Computed values

Calculations on magnesium oxide (under uniaxial strain of -1.5% in the [111] direction) with DFT (LDA) yield a V/N of 8.9 Å³ per atom. As measured, unstrained MgO (Fm-3m) has a volume of 9.33 Å³/atom (298 K, diffraction).
Calculations on Fe₃PtNi₈ [Pmmm, orthorhombic] (biaxial ε∥ = +3%, (001) plane) with DFT-PBEsol yield an a-axis length of 3.649 angstrom, a lattice constant b of 3.651 angstrom, a cell length c of 10.17 angstrom, a density of 10.20 g/cm³, a mean nearest-neighbour distance of 2.472 angstrom and a distance from platinum to the closest atom in its first coordination shell of 2.556 angstrom.
Calculations on Ag2Mn3VO8 [R-3m] with DFT-PBEsol yield a ΔHf of -1.47 eV per atom.
Calculations on LiMg2 [P63/mmc] (+2% uniaxial strain along [0001]) with DFT-PBE yield a V/N of 22.1 Å³ per atom.
With PET-OMat-S (machine-learned potential), we obtain for Fe2CoNi [I-4m2] (-1.2% uniaxial strain along [110]) a V/N of 11.2 Å³ per atom.
Calculations on AuGa [Pnma, orthorhombic] with WC yield a mean density of states in a window of roughly ±0.2 eV centred on EF of 0.228 states/eV per atom.
Calculations on cubic perovskite lead metastannate [Pm3̄m, cubic] with PET-MAD-S 1.6 (machine-learned potential) yield a compression modulus of 166 GPa.
With DFT-PBE, we obtain for ordered Hf₀.₇₅Ti₀.₂₅O₂ [C222, orthorhombic] (biaxial ε∥ = +2%, (001) plane) an a-axis length of 5.699 angstrom, a lattice constant b of 10.60 angstrom, a cell length c of 5.461 angstrom, a density of 7.159 g/cm³, a mean nearest-neighbour distance of 2.021 angstrom and a distance from titanium to the closest atom in its first coordination shell of 1.977 angstrom.